Q: What does hybrid DFT (HSE06) give for CCo3Mg [No. 221] (using the Co3ZnC cell parameters)?
A: The calculated bandgap energy is 0.0 eV.

Q: What does DFT-PBEsol give for CdMgSSe [Cm]?
A: The volume is 25 Å³/atom.

Q: What does hybrid DFT (HSE06) give for CuPt4 [No. 139] (remark: without LO-TO splitting)?
A: The highest optical phonon frequency at Γ is 220 cm^-1.

Q: What does DFT (r2SCAN) give for AlGaLi2Se4 [No. 121]?
A: The volume is 23 Å³/atom.

Q: What does EAM (force field) give for gamma-AlTi (shear strain of +3.6% between the [001] and [110] directions) (remark: without LO-TO splitting)?
A: The highest optical phonon frequency at Γ is 421 cm^-1.

Q: What does optPBE-vdW give for HgPbSe [No. 156] (remark: doubtful: it relaxed to a cell whose proportions differ from the given one's by over 8%)?
A: The B0 is 17 GPa.

Q: What does SevenNet-0 (machine-learned potential) give for Ge4S2SeTe [No. 99]?
A: The volume is 24 Å³/atom.

Task: estimate the AM05 result for CSi [No. 156].
Answer: volume 10 Å³/atom
Experiment gives CSi (51-layer polytype, R3m) a volume of 10.34 Å³/atom (diffraction).

Task: estimate the DFT-PBEsol result for LaInOSe2 [P4/nmm] (remark: without LO-TO splitting).
Answer: highest optical phonon frequency at Γ 454 cm^-1

Task: estimate the PBEsol+DMFT result for InMn2O6Sb [No. 146] (remark: not the ground state).
Answer: calculated bandgap energy 2.1 eV

Q: What does DFT-PBEsol give for Br2ClCs3 [No. 63]?
A: The volume is 45 Å³/atom.

Q: What does vdW-DF2 give for Ga2SeTe [No. 187] (+2.4% [11-20] uniaxial strain)?
A: The strain energy per atom is 2.790 meV atom⁻¹ and the longitudinal stress in uniaxial tension (+) or compression (−) is 1.188 GPa.

Q: What does hybrid DFT (HSE06) give for Al2Se2Te [No. 109]?
A: The ΔEf is -0.9 eV per atom.

Q: What does PET-OMAD-S (machine-learned potential) give for La2Pd2PBiO2 [P4mm] (at 5 GPa) (remark: without LO-TO splitting)?
A: The highest optical phonon frequency at Γ is 351 cm^-1.

Q: What does hybrid DFT (HSE06) give for KFe2IO6 [R3]?
A: The net magnetic moment μ is 0.0 μ_B/atom.

Q: What does PET-MAD-S 1.6+D3(BJ) (machine-learned potential) give for As3Ga8P4Sb [No. 156] (remark: without LO-TO splitting)?
A: The highest optical phonon frequency at Γ is 383 cm^-1.

Task: estimate the DFT-PBEsol result for Sr2Li2CoO2S2 [I4/mmm] (+1.5% uniaxial strain along [001]).
Answer: volume 16 Å³/atom

Q: What does sX-LDA give for Bi3InSe3Te3 [No. 160]?
A: The calculated Eg^dir is 0.834 eV.

Q: What does hybrid DFT (HSE06) give for NbNi2 [No. 191]?
A: The density of electronic states g(E) within roughly 0.2 eV on either side of the Fermi level is 0.747 states/eV per atom and the Fermi velocity averaged over the Fermi surface is 6.400 10⁵ m/s.

Task: estimate the DFT-PBEsol result for Mg2O7V2 [No. 12] (remark: doubtful).
Answer: electron effective mass 2.24 mₑ

Q: What does r2SCAN+D3(BJ) give for In2OTe2 [No. 109]?
A: The electron effective mass is 0.21 mₑ.

Task: estimate the DFT-PBEsol result for CInTiV [No. 186].
Answer: electrical resistivity at 300 K 40 micro-ohm cm

Task: estimate the mBEEF result for Ag4Ni [No. 87].
Answer: volume 16 Å³/atom

Q: What does PET-OMat-S (machine-learned potential) give for AlGa5N6 [No. 21]?
A: The lowest ω_opt(Γ) (< 0 if imaginary) is 169.6 cm^-1, the lattice thermal conductivity at 300 K, averaged over x, y and z is 95.53 W/mK and the directionally averaged lattice thermal conductivity at 300 K without isotope scattering is 103.6 W/mK.